Computed values

Q: What does OFR2 give for Bi₂Al₆Ti₁₅As in Fmmm (on the lattice of Ti15In6Bi2As)?
A: The calculated electronic band gap is 0.0 eV.

Task: estimate the HSE06 result for Ga₂Pt₂ScIn in P-3m1.
Answer: calculated electronic band gap 0.0 eV

Task: estimate the HSE06 result for K₂Cs₄SbP in P-6m2 (+1% uniaxial strain along [0001]).
Answer: calculated electronic band gap 0.7 eV

Task: estimate the DD-r²SCANH result for Rb₂SiSb₂ in Ibam (+0.5% biaxial strain in the (010) plane).
Answer: calculated electronic band gap 1.6 eV

Q: What does LDA give for GaNiCr₄C₂ in P-6m2 (+1.5% uniaxial strain along [11-20])?
A: The calculated electronic band gap is 0.0 eV.

Task: estimate the r2SCAN result for CdGdAsO in P4/nmm (on the lattice of GdZnAsO).
Answer: calculated electronic band gap 1.4 eV

Q: What does HSE06 give for CuThSbO in P4/nmm?
A: The calculated electronic band gap is 0.0 eV.

Q: What does B1WC give for Ga₄TeSe₃ in Cm?
A: The calculated electronic band gap is 1.6 eV.

Q: What does TM give for InGeTe3 in R-3 (-3% biaxial strain in the (0001) plane)?
A: The calculated electronic band gap is 0.5 eV.

Task: estimate the HSE06+D3 result for Sn₃HfS₆Se₂ in P3m1 (+3% biaxial strain in the (10-10) plane, other dimensions held).
Answer: calculated electronic band gap 1.2 eV

Q: What does PBEsol give for CdReSr₂O₆ in Fm-3m?
A: The calculated electronic band gap is 0.0 eV.

Q: What does HSE06 give for TaO2 in I41/a (+3% shear strain between [110] and [001])?
A: The calculated electronic band gap is 1.3 eV.
Experimentally, TaO2 (P42/mnm) has a band gap of 0.3 eV (film, spectroscopic ellipsometry).

Task: estimate the TPSSh result for wurtzite-stannite HgCu₂GeS₄.
Answer: calculated electronic band gap 0.9 eV
In experiments on it, the band gap is 1.6 eV (high-temperature orthorhombic).

Task: estimate the HSE06 result for Al₅Ni₂Ti in Cm.
Answer: calculated electronic band gap 0.0 eV

Task: estimate the vdW-DF-cx result for Nb₅Te₂ in I4/mmm (-1% biaxial strain in the (001) plane).
Answer: calculated electronic band gap 0.0 eV

Task: estimate the WC result for AlGa₃PAs₃ in Pmm2 (+1.5% uniaxial strain along [100]).
Answer: calculated electronic band gap 0.9 eV

Task: estimate the HSE06 result for CoFCl in P21/m (spins 90° spiral).
Answer: calculated electronic band gap 3.8 eV

Q: What does SCAN+rVV10 give for Mn4PtPdNi2 in Cmmm (at 10 GPa)?
A: The calculated electronic band gap is 0.0 eV.

Task: estimate the HSE06 result for PbNiH₆ in R-3m.
Answer: calculated electronic band gap 3.1 eV

Q: What does r²SCAN+D4 give for In3Al3As2Sb4 in P3m1 (on the lattice of Ga3Al3As2Sb4)?
A: The calculated electronic band gap is 0.2 eV.

Task: estimate the r2SCAN result for Mg₂Ca₂SiGe in Pmn2₁.
Answer: calculated electronic band gap 0.2 eV

Task: estimate the PBEsol result for Ti₄C₅ in I4/m.
Answer: calculated electronic band gap 0.0 eV

Q: What does DD-RSH-CAM give for langasite-type Ca₃Al₃Si₂NbO₁₄?
A: The calculated electronic band gap is 7.6 eV.

Task: estimate the r2SCAN result for In₂AgSn₂Co₃ in R3m (on the lattice of Co3Ni2AgIn2).
Answer: calculated electronic band gap 0.0 eV

Q: What does GW (G₀W₀@r²SCAN) give for Na4GaBr5 in C2/m?
A: The calculated electronic band gap is 5.3 eV.

Q: What does PBEsol+D3(BJ) give for C₁₂H₂₄N₂Se₂ in P-1?
A: The calculated electronic band gap is 1.5 eV.

Q: What does HSEsol give for C5H12N2S in P21/c (at 0.5 GPa)?
A: The calculated electronic band gap is 5.0 eV.

Q: What does HSE12s give for WVSiC₃ in P3m1?
A: The calculated electronic band gap is 0.0 eV.

Q: What does r²SCANh give for H₃PO₄ in Cm?
A: The calculated electronic band gap is 7.5 eV.

Q: What does HLE17 give for TlOsBr₆ in R-3m?
A: The calculated electronic band gap is 0.6 eV.

Task: estimate the WC result for A15 Fe in Pm-3n.
Answer: calculated electronic band gap 0.0 eV
In the lab, Fe (Im-3m) shows a band gap of 0 eV (a metal, no gap).

Q: What does HSE06 give for Al₈Ni₂Nb in Immm (+1.5% biaxial strain in the (100) plane)?
A: The calculated electronic band gap is 0.0 eV.